{"compound": "FePSe3", "space_group": "R-3", "system": "-3.6% biaxial strain in the (0001) plane", "method": "PBE+D3(BJ)", "remark": "doubtful", "strain component in the direction normal to (0001) [%]": 6.751}
{"compound": "orthorhombic CoNiCu2", "space_group": "Imm2, #44", "method": "DFT (PBEsol)", "longest Ni bond length in the first coordination shell [Å]": 2.516}
{"compound": "trigonal ZnSiN2", "space_group": "P3m1, #156", "system": "uniaxially strained by +1% along [0001]", "method": "DFT (LDA)", "cell volume per atom [Å³/atom]": 10.2}
{"compound": "monoclinic ordered Ge0.75Si0.25O2", "space_group": "C2/m, #12", "method": "DFT (PBEsol)", "directional harmonic mean hole mass ⟨1/mh*⟩⁻¹ [m_e]": 1.276}
{"compound": "cubic ordered Sc0.75In0.25N", "space_group": "Pm-3m, #221", "method": "DFT (LDA)", "E_f [eV per atom]": -1.69}
{"compound": "tetragonal ordered BeTe0.5S0.5", "space_group": "P-4m2, #115", "method": "PET-OMAD-S+D3(BJ) (machine-learned potential)", "bulk modulus [GPa]": 81}
{"compound": "TaNbCo6", "space_group": "P4/mmm", "system": "+4.5% uniaxial strain along [001], other dimensions held", "method": "WC", "density of states N(E) averaged over approximately EF ± 0.2 eV [states/eV per atom]": 1.085}
{"compound": "SbNbO4", "space_group": "P21/c", "method": "DFT (PBE)", "remark": "doubtful: it includes the strain energy of another functional's geometry", "energy relative to the Cmmm phase [meV/atom]": -152.1}
{"compound": "rhombohedral ordered Cd0.2Zn0.8S0.2Se0.8", "space_group": "R3m, #160", "system": "uniaxially strained by +0.75% along [0001]", "method": "Stillinger-Weber (force field)", "cell volume per atom [Å³/atom]": 23.2}
{"compound": "monoclinic ordered Sn0.125Ge0.875Te", "space_group": "Cm, #8", "method": "r2SCAN+rVV10", "E_f [eV per atom]": -0.05}
{"compound": "rhombohedral CaPb3S2Se2", "space_group": "R-3m, #166", "method": "DFT (PBEsol)", "directional harmonic mean hole mass ⟨1/mh*⟩⁻¹ [m_e]": 0.170}
{"compound": "tetragonal ordered Ba0.5Sr0.5F2", "space_group": "P4/nmm, #129", "method": "PET-MAD-S 1.6 (machine-learned potential)", "cell volume per atom [Å³/atom]": 17.9}
{"compound": "hexagonal Ag9InSb2", "space_group": "P-6m2, #187", "method": "DFT (PBE)", "density of states N(E) averaged over approximately EF ± 0.4 eV [states/eV per atom]": 0.325}
{"compound": "orthorhombic ordered PbZr0.5Ti0.5O3", "space_group": "Pmm2, #25", "system": "+1% equibiaxial strain in (010)", "method": "SevenNet-0 (machine-learned potential)", "cell volume per atom [Å³/atom]": 14.7}
{"compound": "tetragonal MgO", "space_group": "P42/mnm, #136", "method": "DFT (PBE)", "calculated bandgap energy [eV]": 3.39, "experiment": "MgO (rocksalt, Fm-3m): band gap = 7.77 eV (300 K)"}
{"compound": "tetragonal ordered SrHf0.5Zr0.5O3", "space_group": "P4/m, #83", "system": "lattice parameters set to Sr2HfTiO6 values", "method": "DFT (PBE)", "calculated minimum vertical band gap [eV]": 3.681}
{"compound": "tetragonal ordered Hf0.75Ti0.25C", "space_group": "P4/mmm, #123", "method": "PET-MAD-S 1.6 (machine-learned potential)", "E_f [eV per atom]": -1.07}
{"compound": "AuBr", "system": "2D form, in-plane strain: +1%, biaxial", "method": "DFT (PBE)", "strain energy per atom [meV/atom]": 0.241, "mean normal membrane stress (tension positive) [N/m]": 0.105}
{"compound": "tetragonal PtGeSeTe", "space_group": "P4/mmm, #123", "method": "PET-OMat-S (machine-learned potential)", "bulk modulus [GPa]": 84}
{"compound": "tetragonal MnCu3", "space_group": "P4/mmm, #123", "method": "PET-OMat-S (machine-learned potential)", "remark": "not the ground state; without LO-TO splitting", "top zone-centre optical mode [cm^-1]": 249}
{"compound": "monoclinic RbTlBi2O4", "space_group": "C2, #5", "method": "RPBE+D3", "calculated minimum vertical band gap [eV]": 2.175}
{"compound": "BiVN2F2", "space_group": "Cmmm", "method": "DFT (PBE)", "cell length a [Å]": 6.718, "cell length b [Å]": 7.504, "unit-cell parameter c [Å]": 3.352, "calculated density [g/cm³]": 6.406, "avg. NN distance rNN [Å]": 2.002, "shortest F–X distance (X in the first shell) [Å]": 2.111}
{"compound": "tetragonal BaTiO3", "system": "pressurized to 2 GPa", "method": "PBEsol+U", "remark": "doubtful", "cell volume per atom [Å³/atom]": 12.7, "experiment": "BaTiO3 (P4mm) at ambient pressure: volume = 12.81 Å³/atom (298 K, diffraction)"}
{"compound": "monoclinic HfTi5C3N3", "space_group": "Cm, #8", "method": "AM05", "density of states N(E) averaged over approximately EF ± 0.4 eV [states/eV per atom]": 0.310}
{"compound": "ZrSi5N8", "space_group": "R-3m", "method": "PET-OMat-S (machine-learned potential)", "cell volume per atom [Å³/atom]": 9.4}
{"compound": "ScAlN2", "space_group": "P3m1", "method": "PW91", "calculated bandgap energy [eV]": 3.31}
{"compound": "rock-salt InN", "space_group": "Fm-3m, #225", "system": "-0.75% equibiaxial strain in (001)", "method": "DFT (PBE)", "strain energy per atom [meV/atom]": 1.273, "average in-plane stress (tensile positive) [GPa]": -2.073}
{"compound": "cubic Lu6AuHg", "space_group": "Pm-3, #200", "method": "DFT (PBE)", "cell volume per atom [Å³/atom]": 25.5}
{"compound": "rhombohedral ScBiAl2O6", "space_group": "R3, #146", "system": "uniaxially strained by -1.6% along [0001]", "method": "DFT (PBE)", "cell volume per atom [Å³/atom]": 10.6}
{"compound": "rhombohedral AgAsO3", "space_group": "R3m, #160", "method": "DFT (PBE)", "cell volume per atom [Å³/atom]": 16.8, "experiment": "AgAsO3 (Pca21): volume = 13.57 Å³/atom (diffraction)"}
{"compound": "HfTiCN", "space_group": "R3m", "method": "DFT (PBE)", "density of states N(E) averaged over approximately EF ± 0.2 eV [states/eV per atom]": 0.306, "mean carrier speed at the Fermi energy [10⁵ m/s]": 6.426}
{"compound": "orthorhombic HfO2", "space_group": "Pnma, #62", "method": "GLLB-SC", "calculated minimum vertical band gap [eV]": 8.290, "experiment": "HfO2 (monoclinic, P21/c): smallest direct gap = 5.61 eV (powder, 300 K, diffuse reflectance)"}